Calculated properties

Ga3AlP3Sb in Amm2 by HSE (remark: without LO-TO splitting) → top optical phonon 398 cm-1
orthorhombic CuRhZr4 in Cmmm by HSE → lowest optical phonon at the zone centre (negative if imaginary) 86.89 cm⁻¹
Ra2ScBiO6 in Fm-3m by PET-MAD-S 1.6 (machine-learned potential) → volume 15 Å³/atom
Ba2AuP in Fm-3m by mBJ → hole mass (harmonic mean over directions) 0.361 m_e
InGa2Al2Sb5 in I-4m2 by GGA-PBEsol (remark: doubtful: the gap is so narrow that the bands may be inverted) → mean electron mass 0.03 m_e
Nb5As2P3 in P-6m2 by PET-OMat-S (machine-learned potential) → bulk modulus 175 GPa
orthorhombic TeO2 in Pmc21 by r²SCAN+D3(BJ) (remark: without LO-TO splitting) → top optical phonon 809 cm-1; vs lab value: TeO2 (P41212): highest zone-centre phonon 786 cm⁻¹ (at 85 K, by Raman scattering, on a single crystal)
hexagonal Ti3Ta3Ge2Si in P-62m by r²SCAN (remark: doubtful) → resistivity from phonons at 300 K (in the basal plane) 111.9 μΩ cm, resistivity from phonons at 300 K (along c) 153.2 μΩ cm, electron-phonon coupling constant λ 0.418, electrons' mean free path at 300 K 2.511 nm